Computed values

We ran PBEsol+D3 on a (010) slab of InS (indium(II) sulfide) [Pnnm, #58] (21.4 Å slab) and found that its calculated bandgap is 0.00 eV. Measurements on bulk InS (Pnnm) find a band gap of 1.9 eV (single crystal, 300 K, optical measurements).
We ran DFT (r2SCAN) on As substituting for S in Li3NbS4 [P-43m] (12.5% As) and found that its total magnetic moment per cell is 1 Bohr magnetons and its max. atomic spin moment m_s is 0.330 Bohr magnetons.
We ran PET-MAD-S 1.6+D3(BJ) (machine-learned potential) on the point defect Pb_In (next to 4 Sb) in Ga3In3P2Sb4 [P2, #3] (1/6 substitution) and found that its substitution energy is 0.97 eV.
When As substituting for Te in trigonal Te [P3121] (1 in 27) is calculated with DFT (PBE) (remark: doubtful: it includes the strain energy of another functional's geometry), the substitution energy is 0.21 eV.
We ran DFT (PBEsol) on Ge2Si3 [C2/m] and found that its closest contact distance among atoms other than hydrogen is 2.353 angstrom.
When a (100) slab of Co2Ru (approximately 9 Å in thickness, {10-12}-oriented with respect to the parent hexagonal axes) is calculated with DFT (PBEsol), the calculated bandgap is 0.00 eV.
We ran DFT (PBE) on InSbSeTe2 [Imm2, #44] and found that its N(E) within ~0.4 eV of E_F is 0.445 states/eV per atom.
We ran DFT-LDA on a 2D sheet of NiO8ICl [R3, #146] (2-layer stack) (remark: doubtful) and found that its EA is 7.11 eV.
We ran DFT (PBEsol) on the point defect W_Zr in ZrAl3 (zirconium trialuminide) [C2/m, #12] (1/8 substitution) and found that its substitution energy is 2.17 eV.
When zinc-blende aluminium arsenide [F-43m, #216] is calculated with GFN1-xTB (tight binding), the polycrystalline longitudinal sound velocity is 5.156 km/s, the transverse wave speed c_T in a polycrystalline solid is 2.655 km/s and the θ_D^el is 317.4 K. As measured, it has a longitudinal speed of sound of 5.7 km/s (approximate, derived from GaAs/AlAs superlattice line frequencies with elastic model, along growth axis, Raman folded acoustic phonons) and a Debye temperature of 416 K (single crystal).
We ran DFT (PBEsol) on a (11-20) slab of InScO3 [R3c, #161] (8.1 Å slab) and found that its EA is 4.50 eV.
We ran WC on the point defect Cu_i^{0} in CuSrSb [P6_3/mmc, #194] (24-atom cell, chemical potentials of the pure elements) (remark: doubtful: it includes the strain energy of another functional's geometry) and found that its formation energy is 1.85 eV.
When a (11-20) slab of wurtzite zinc monosulfide (3.8 Å slab) is calculated with HSE06@PBE, the EA is 2.95 eV. As measured, ZnS (phase not stated) has an electron affinity of 3.9 eV (300 K).
When the point defect Al_Ge (next to 2 S and 1 Se) in a sheet of Ge2SSe (12.5% Al-doped) is calculated with LAK (remark: doubtful), the electron work function is 3.08 eV.
We ran PET-OMat-S (machine-learned potential) on the point defect V_Al^{0} (site 3 of 3) in Al3GaN4 [P3m1, #156] (32-atom cell, chemical potentials of the pure elements) and found that its formation energy is 8.76 eV.
When a 2D sheet of SnSSe [P3m1, #156] (layer number N = 1) is calculated with LDA (VWN), the calculated bandgap is 0.78 eV. Experiment gives SnSSe (alloy, P-3m1) a band gap of 1.59 eV (nanostructure, diffuse reflectance).
We ran DFT (PBE) on In3Sc3Y2N8 [Pmm2, #25] and found that its m_e* is 0.27 m0.
We ran rev-vdW-DF2 on In2Te5 [Cmc21] and found that its volume is 34.7 Å3/atom. In the lab, In2Te5 (C2/c) shows a volume of 35.19 Å³/atom (diffraction).
We ran DFT (PBE) on the point defect V_Nb^{0} in a sheet of NbSe2 (niobium(IV) selenide) (36-atom simulation cell) and found that its electron work function is 5.04 eV.
We ran DFT (PBEsol) on V2TaNbSe8 [P-1, #2] and found that its calculated bandgap is 0.00 eV.
We ran DFT (PBEsol) on the (11-20) surface of Ga3PAsSb [P3m1] (6.1 Å film) and found that its calculated bandgap is 0.15 eV.
We ran DFT-LDA on Zr2GeSi3N8 [Pm, #6] (remark: doubtful: it includes the strain energy of another functional's geometry) and found that its mixing enthalpy with respect to Pm Ge3Si3N8 and Pm Zr3Si3N8 is -6.795 meV per atom.
We ran DFT (r2SCAN) on the point defect As_Te (site 2 of 4) in Mo2TiWTe8 [Cm, #8] (1/16 substitution) and found that its N(E) within ~0.4 eV of E_F is 0.358 states/eV per atom.
We ran DFT (r2SCAN) on LuTaO4 (lutetium orthotantalate) [C2/m, #12] and found that its volume is 14.8 Å3/atom. Experiment gives LuTaO4 (P2/c) a volume of 11.92 Å³/atom (diffraction).
When a neutral Cu interstitial in InTe [P-6m2] (32-atom cell) is calculated with r2SCAN+D4, the calculated maximum bandgap in the neighbourhood of the Fermi energy is 0.442 eV and the calculated occupied-unoccupied gap is 0.000 eV. As measured, undoped InTe (I4/mcm) has a band gap of 0.22 eV (polycrystal, optical absorption).
We ran PBE0+D3(BJ)-ATM on a (110) slab of rutile (titanium(IV) oxide) (9.7 Å slab) and found that its calculated bandgap is 3.66 eV. As measured, bulk TiO2 (rutile, P42/mnm) has a band gap of 3.06 eV (298 K).
When Pd3AgCu2Sn2 [Pm] is calculated with WC, the volume is 15.7 Å3/atom.
We ran DFT (r2SCAN) on the point defect Cu_i^{0} in CuScOTe [Pmm2, #25] (32-atom simulation cell) and found that its calculated occupied-unoccupied gap is 0.000 eV.
We ran hybrid DFT (HSE06) on a (010) slab of In3PAsSb [Imm2, #44] (8.9 Å slab) and found that its calculated bandgap is 1.27 eV.
When a 2D sheet of Ga2SeS [P3m1, #156] (3-layer stack) is calculated with PBE+D3(BJ), the cleaving energy is 0.31 J/m².
We ran HSE06@PBE on InGaCdO4 [R3m] and found that its calculated maximum bandgap in the neighbourhood of the Fermi energy is 2.210 eV and its calculated occupied-unoccupied gap is 2.210 eV.
We ran DFT (PBEsol) on S substituting for N (site 2 of 6) in InAlN2 [P3m1] (1 in 18) and found that its cell parameter a is 3.340 angstrom, its lattice parameter c is 16.62 angstrom, its doped-site bond distance d_avg, averaged over the 4 nearest neighbours is 2.326 angstrom and its atomic volume change ΔΩ/Ω_0 is 3.644 %.